Computed values

| Crystal | Space group | Case | expt. | Theory | Remark | Result |
|---|---|---|---|---|---|---|
| orthorhombic Hf4ZrN5 | Immm | (010) facet, 4.5 Å thick layer | - | GGA-PBEsol | - | near-Fermi-level density of states (DOS, window half-width ≈ 0.2 eV) 0.453 states/eV per atom |
| W2MoCrC4 | Pmm2 | - | - | DFT-LDA | doubtful: it includes the strain energy of another functional's geometry | E_form -0.16 eV per atom |
| In2NP | P3m1 | - | - | GGA-PBEsol | - | E_form 0.06 eV per atom |
| W2B | I4/mcm | - | volume = 12.26 Å³/atom (diffraction) | PET-MAD-S 1.6 (machine-learned potential) | - | atomic volume 12.3 Å³ per atom |
| cubic Mo6AlSi | Pm-3 | - | - | GGA-PBE | - | lattice parameter a 4.937 Å |
| TiSnSSe3 | Cm | sheet, 2 layers | - | optB86b-vdW | - | near-Fermi-level density of states (DOS, window half-width ≈ 0.2 eV) 0.217 states/eV per atom |
| perovskite KNiF3 | Pm-3m | - | band gap = 6.2 eV (cubic perovskite, approximate value) | revPBE | - | calculated max. energy gap near E_F 1.614 eV; calculated energy of the lowest unoccupied state relative to the highest occupied state 1.614 eV |
| monoclinic HfZr5N6 | C2/m | - | - | GGA-PBEsol | - | near-Fermi-level density of states (DOS, window half-width ≈ 0.4 eV) 0.315 states/eV per atom |
| rhombohedral Sn4C3Ge | R3m | neutral C self-interstitial, 32-site supercell | - | rev-vdW-DF2 | - | near-Fermi-level density of states (DOS, window half-width ≈ 0.4 eV) 0.167 states/eV per atom |
| chalcopyrite CuInSe2 | I-42d | Al atom occupying an In lattice site, on 1 of 8 sublattice sites | - | PBE+D3 | doubtful: it includes the strain energy of another functional's geometry | ΔE_sub -0.66 eV |
| monoclinic WMoO6 | P2_1 | Ta atom occupying a W lattice site, on 1 of 4 sublattice sites | - | r²SCAN | doubtful: the moment doesn't fit the electron count, so bands are partly filled on this k-mesh | total spin magnetic moment of the cell 0.870 μB; maximum local spin moment 0.086 μB |
| monoclinic BiSbO4 | - | neutral Sb-on-Bi antisite defect, 36-site supercell | - | GGA-PBE | - | mean radial displacement of the defect's first coordination shell (positive outward) -0.023 Å; max. displacement of host atoms 0.090 Å |
| rhombohedral InGa4As4Sb | R3m | (11-20) facet, 6.2 Å thick layer | - | r²SCAN | doubtful: it includes the strain energy of another functional's geometry | surface energy 0.63 J/m^2 |
| monoclinic Cs4Te5Se | Cm | - | - | revTPSS | - | directional harmonic mean hole mass ⟨1/m_h*⟩⁻¹ 1.978 m₀ |
| Co3NiSi8 | I4/mmm | neutral Co interstitial, 24-atom cell | - | GGA-PBEsol | - | near-Fermi-level density of states (DOS, window half-width ≈ 0.4 eV) 0.244 states/eV per atom |
| monoclinic WGeSi | C2/m | (100) facet, 4.0 Å thick layer | - | r²SCAN | - | near-Fermi-level density of states (DOS, window half-width ≈ 0.2 eV) 0.894 states/eV per atom |
| monoclinic Ni3Sn2Sb2 | C2/m | (110) facet, 11.4 Å thick layer | - | GGA-PBEsol | - | WF 4.50 eV |
| tetragonal Ga2PSb | I-42d | - | - | GGA-PBEsol | - | E_form -0.24 eV per atom |
| Ca3GeO | Imma | neutral H interstitial, 30-atom cell | - | GGA-PBEsol | doubtful | total spin magnetic moment of the cell 0.220 μB; maximum local spin moment 0.020 μB |
| rock-salt HfC | - | (001) facet, 13.9 Å thick layer | HfC (Fm-3m): work function = 4.63 eV | WC+SOC | - | WF 4.07 eV |
| orthorhombic Zr3TiN2 | Amm2 | neutral vacancy on the Zr sublattice (site 1 of 2), 24-atom supercell, elemental reference states | - | RPBE | doubtful: it includes the strain energy of another functional's geometry | formation enthalpy 3.17 eV |
| CuAl2-type Ta2Ni | I4/mcm | (101) facet, 9.4 Å thick layer | - | GGA-PBE | doubtful: it includes the strain energy of another functional's geometry | surface energy 2.98 J/m^2 |
| cubic Sr4H3F5 | P-43m | - | - | PET-MAD-S 1.6 (machine-learned potential) | - | atomic volume 16.2 Å³ per atom |
| trigonal WMoN2 | P3m1 | neutral vacancy on the W sublattice, 36-atom supercell, elemental reference states | - | PET-OMat-S (machine-learned potential) | - | formation enthalpy 2.05 eV |